Simulation summary

GeBi4Te7 [No. 164] (-1.5% uniaxial deformation along [0001], cell otherwise fixed) was studied in HSE06, where its calculated band gap equals 0.6 eV. In experiments on unstrained GeBi4Te7 (P-3m1), the band gap is 0.21 eV (electrical resistivity). Within GLLB-SC, ordered Cd0.25Zn0.75O [No. 8] (-1% uniaxial strain parallel to [100]) is found to have a calculated band gap of 1.7 eV. When Cd0.25Zn0.75O (alloy, P63mc) is measured, the band gap is 2.46 eV (film, near-band-edge luminescence). Within PBE0@PBE, CsPbFBr2 [P4/mmm] (-1.5% uniaxial strain along [110]) is found to have a calculated band gap of 3.0 eV. Lu3Sc5S [No. 189] was studied in revPBE, where its calculated band gap equals 0.0 eV.